First-principles data

Measurements on FeCr2O4 (Fd-3m) find a volume of 10.50 Å³/atom (diffraction). We ran r²SCAN on FeCr2O4 [Fd-3m] and found that its atomic volume is 10.4 A^3/atom.